Calculated properties

Calculations on YRh4CuSn2 (R-3m) with r²SCAN yield a computed band gap of 0.00 eV.

Calculations on LaPaSi2O8 (I-4m2, tetragonal) with HSE06 yield a computed band gap of 4.55 eV.

Calculations on tetragonal FeCr2O4 with HSE06 yield a computed band gap of 2.72 eV. As measured, FeCr2O4 (Fddd) has a band gap of 2.5 eV (single crystal, 10 K, optical conductivity onset from reflectivity).

Calculations on Ba2InOsO6 (Fm-3m, cubic) with GW (G₀W₀@r²SCAN) yield a computed band gap of 2.26 eV.

With HSE06, we obtain for Ag2Ga2GeO6 (C2/m, monoclinic) a computed band gap of 2.44 eV.

With HSE06, we obtain for KAgInF6 (C2, monoclinic) a computed band gap of 2.84 eV.

Calculations on LiCu2BP2O8(OH)2 (C2/c, monoclinic) with HSE06 yield a computed band gap of 4.20 eV.

With HSE06, we obtain for SrPo(BO3)2 (R-3) a computed band gap of 4.87 eV.

Calculations on (H3O)4(SO4)2·9H2O (Cm) with HSE06 yield a computed band gap of 7.24 eV.

With HSE06, we obtain for C18H12CuKN2O2 (P-1, triclinic) a computed band gap of 2.29 eV.

With HSE06, we obtain for Y3Ag3ZrTe8 (R-3m) a computed band gap of 0.97 eV.

Calculations on LiCoPdO4 (Imma, orthorhombic) with HSE06 yield a computed band gap of 2.79 eV.